Computed values

Within SevenNet-0 (machine-learned potential), MnCu4Al5 (P4/mmm) is found to have a volume of 13 Å³/atom.

Experiment gives MgS (Fm-3m) a volume of 17.61 Å³/atom (diffraction). Within rVV10, MgS (Cmcm) is found to have a volume of 20 Å³/atom.

Within mBEEF, Ru3 Ti1 (No. 44) is found to have a volume of 14 Å³/atom.

Pb3 S1 Te4 Zn2 (No. 160) (at 1.5 GPa) was studied in PET-MAD-S 1.6 (machine-learned potential), where its volume equals 28 Å³/atom.